DFT results

| Compound | Symmetry | Case | lab value | Method | Result |
|---|---|---|---|---|---|
| rock-salt YBi | Fm-3m | - | melting point 2293 K | PBEsol | elastic stiffness coefficient c44 20.93 GPa; Tm 1948 K; ν_VRH 0.262; longitudinal sound velocity vl (polycrystalline) 3.582 km/s; vt (polycrystal) 2.034 km/s; Debye temperature from elastic constants 215.8 K |
| Cr2 Hf1 N6 Zr3 | P-3m1, #164 | - | - | MACE-MPA-0 (machine-learned potential) | elastic stiffness coefficient c44 78.11 GPa; ν_VRH 0.273; longitudinal sound velocity vl (polycrystalline) 6.667 km/s; vt (polycrystal) 3.723 km/s; Debye temperature from elastic constants 548.9 K |
| Al6 Ni1 Ru1 | P-6m2, #187 | - | - | PET-OMat-S (machine-learned potential) | elastic stiffness coefficient c44 44.09 GPa; ν_VRH 0.338; longitudinal sound velocity vl (polycrystalline) 6.471 km/s; vt (polycrystal) 3.202 km/s; Debye temperature from elastic constants 433.3 K |
| C6 Si3 Ta1 Zr2 | P3m1, #156 | - | - | PET-MAD-S 1.6 (machine-learned potential) | elastic stiffness coefficient c44 30.26 GPa; ν_VRH 0.325; longitudinal sound velocity vl (polycrystalline) 7.078 km/s; vt (polycrystal) 3.601 km/s; Debye temperature from elastic constants 511.6 K |
| fcc rhodium | - | - | C44 184 GPa (fcc, 300 K) | PBE | elastic stiffness coefficient c44 185.3 GPa |
| Al1 Ga2 P3 | I-4m2, #119 | at the lattice parameters of Ga2AlAs3 | - | PET-OMAD-S+D3(BJ) (machine-learned potential) | elastic stiffness coefficient c44 52.15 GPa; ν_VRH 0.173; longitudinal sound velocity vl (polycrystalline) 5.729 km/s; vt (polycrystal) 3.601 km/s; Debye temperature from elastic constants 420.6 K |
| rock-salt HfN | Fm-3m | - | C44 150 GPa (rock salt), Poisson's ratio 0.25 (cubic), Debye temperature 291 K (NaCl type, 298 K, diffraction, X-ray Debye-Waller factors) | PBEsol | elastic stiffness coefficient c44 122.5 GPa; ν_VRH 0.259; longitudinal sound velocity vl (polycrystalline) 6.064 km/s; vt (polycrystal) 3.457 km/s; Debye temperature from elastic constants 509.5 K |
| C6 Si5 V1 | P-4m2, #115 | - | - | PET-OMAD-S (machine-learned potential) | elastic stiffness coefficient c44 127.7 GPa |
| tantalum nitride | Fm-3m, #225 | at the lattice parameters of ZrN | - | PBE | elastic stiffness coefficient c44 34.48 GPa; ν_VRH 0.353; longitudinal sound velocity vl (polycrystalline) 4.444 km/s; vt (polycrystal) 2.118 km/s; Debye temperature from elastic constants 308.7 K |
| NbSiC2 | P3m1 | - | - | PET-MAD-S 1.6 (machine-learned potential) | elastic stiffness coefficient c44 74.47 GPa; ν_VRH 0.279; longitudinal sound velocity vl (polycrystalline) 8.261 km/s; vt (polycrystal) 4.576 km/s; Debye temperature from elastic constants 658.0 K |
| Ba2 In1 O6 Sb1 | P4/mmm, #123 | - | - | MACE-MPA-0+D3(BJ) (machine-learned potential) | elastic stiffness coefficient c44 70.09 GPa; ν_VRH 0.234; longitudinal sound velocity vl (polycrystalline) 5.679 km/s; vt (polycrystal) 3.345 km/s; Debye temperature from elastic constants 450.4 K |
| sodium yttrium fluoride | R-3m, #166 | at the lattice parameters of NaInF4 | - | PET-MAD-S 1.6 (machine-learned potential) | elastic stiffness coefficient c44 35.01 GPa; ν_VRH 0.292; longitudinal sound velocity vl (polycrystalline) 5.448 km/s; vt (polycrystal) 2.951 km/s; Debye temperature from elastic constants 420.4 K |